formula, space group, case, theory, remark, result, experiment
PbHgS2, Amm2, -, vdW-DF-cx, -, cell volume per atom 24.0 Å³/atom, -
FeVO3F, Cmc2_1, -, r²SCAN, -, magnetization M 0.00 μ_B/atom, -
TiMo2C3, P-6m2, -, SevenNet-l3i5 (machine-learned potential), -, formation energy from the elements -0.24 eV/atom, -
GaAlSb2, Ima2, -, GGA-PBE, doubtful: the gap is so narrow that the bands may be inverted, hole effective mass (harmonic mean over directions) 0.053 m_0, -
WC-type molybdenum mononitride, P-6m2, -, PET-OMAD-S (machine-learned potential), doubtful: it includes the strain energy of another functional's geometry, formation energy from the elements -0.53 eV/atom, MoN (phase not stated): formation enthalpy = -70 kJ/mol
VSnS4, P3m1, "biaxial ε_∥ = -0.75%, (0001) plane", PBE+D3(BJ), -, "largest local magnetic moment (spin contribution) 1.089 μ_B; energy difference ΔE with respect to the unstrained lattice 1.278 meV per atom; average in-plane normal stress (+ tensile, − compressive) -1.278 GPa", -
B3As2Sb, P3m1, -2.4% uniaxial strain along [0001], GGA-PBEsol, -, energy difference ΔE with respect to the unstrained lattice 8.283 meV per atom; tension-positive uniaxial stress -7.351 GPa, -
trigonal Se, P3221, +1% uniaxial strain along [0001], PBEsol+D3(BJ), doubtful: the gap is so narrow that the bands may be inverted, electron effective mass 0.06 m_0, -
lithium iron(II) phosphate, Pnma, -, r²SCAN, -, magnetization M 0.00 μ_B/atom, "saturation moment per atom = 0.6286 μB (orthorhombic olivine, single crystal, in a saturating field, 5 K, pulsed-field magnetization)"
ferrous telluride, Cmcm, -, WC, doubtful: it includes the strain energy of another functional's geometry, formation energy from the elements 0.03 eV/atom, -
Ge2SbInTe5, P3m1, -, DFT-LDA, doubtful: it includes the strain energy of another functional's geometry, formation energy from the elements -0.12 eV/atom, -
BaSrHf2O6, Amm2, -, GGA-PBEsol, -, D_calc 8.050 g/cm^3; mean nearest-neighbour distance 2.192 Å; unit cell dimension a 7.866 Å; unit-cell parameter b 3.229 Å; c lattice constant 11.01 Å; average distance from the Hf site to its 6 nearest neighbors 2.111 Å, -
HfGeSiO6, P2, -, DFT-LDA, doubtful: it includes the strain energy of another functional's geometry, formation energy from the elements -2.80 eV/atom, -
ReRu, R-3m, -, GGA-PBEsol, -, density of states within about 0.2 eV of the Fermi energy 0.979 states/eV per atom; mean Fermi speed 5.679 10⁵ m/s; energy per atom referenced to the P3m1 structure 115.9 meV per atom, -
CdIn2Se4, I-42m, -, HSE06@PBE, -, calculated smallest direct gap 1.485 eV, "CdIn2Se4 (β): smallest direct gap = 1.49 eV (300 K, absorption)"
cubic perovskite CsCdF3, Pm-3m, -1% uniaxial strain along [110], GGA-PBEsol, -, min. optical phonon freq. at Γ (imag. as negative) 75.17 1/cm, -
ZrTiSe4, Pmmn, -, GGA-PBE, doubtful: the gap is so narrow that the bands may be crossed or inverted, calculated smallest direct gap 0.283 eV, -
LaCoPS, P4/nmm, -, GGA-PBEsol, -, density of states within about 0.2 eV of the Fermi energy 0.661 states/eV per atom; spin polarization P close to the Fermi level 13.49 %; largest local magnetic moment (spin contribution) 0.390 μ_B, -
NiSb, Fm-3m, -, TPSS, -, cell volume per atom 17.7 Å³/atom, NiSb (P63/mmc): volume = 17.28 Å³/atom (diffraction)
Tl6NbAsSe8, P-43m, -1% biaxial strain in the (001) plane, HSE06@PBE, -, calculated E_g 1.40 eV, -
TaWS4, P-3m1, -, PBE+D3(BJ), -, unit cell dimension a 3.227 Å; c lattice constant 24.09 Å; D_calc 7.536 g/cm^3; mean nearest-neighbour distance 2.436 Å, -
Cd3Ga2O6, R3m, uniaxial [11-20] strain of +3%, MACE-MPA-0 (machine-learned potential), -, cell volume per atom 13.8 Å³/atom, -
ilmenite-type cadmium metagermanate, -, -, r²SCAN, -, cell volume per atom 11.4 Å³/atom, CdGeO3 (C2/c): volume = 12.98 Å³/atom (diffraction)
TaNbO5, Pmn2_1, "+3% [001] uniaxial strain, lateral dimensions fixed", GGA-PBE, -, mean nearest-neighbour distance 1.898 Å; shortest O–X distance (X in the first shell) 1.802 Å; maximum distance from O to its first-shell neighbors 2.341 Å, -
cubic perovskite SrTaO3, Pm-3m, -, GGA-PBE, doubtful, density of states within about 0.2 eV of the Fermi energy 0.224 states/eV per atom, -
CaCo2B2O7, R3c, -, PBE+U, -, unit cell dimension a 4.982 Å; c lattice constant 47.63 Å, -
PbSnSSe, R3m, -, GGA-PBEsol, -, cell volume per atom 25.9 Å³/atom, -
Sc3In2Al3N8, C2/m, -, GGA-PBEsol, -, unit cell dimension a 9.772 Å; unit-cell parameter b 4.433 Å; c lattice constant 8.712 Å; D_calc 5.473 g/cm^3; mean nearest-neighbour distance 2.106 Å; β (conventional cell) 116.3 degrees, -
nickelous oxide, F-43m, -, DFT-LDA, -, c12 185.2 GPa; c44 33.91 GPa; largest local magnetic moment (spin contribution) 0.974 μ_B, "NiO (rhombohedrally distorted rocksalt, antiferromagnetic, Fm-3m): ordered moment = 1.9 μB (for Ni, 7.7 K, neutron powder diffraction)"
Ti3SiC4, P-43m, -, GFN1-xTB (tight binding), -, min. optical phonon freq. at Γ (imag. as negative) 153.9 1/cm, -
Sn2SeTe, -, sheet, GGA-PBEsol, -, IP 4.03 eV, -
ZrSi3Ge4, P3m1, -, PET-OMat-S (machine-learned potential), -, formation energy from the elements 0.14 eV/atom, -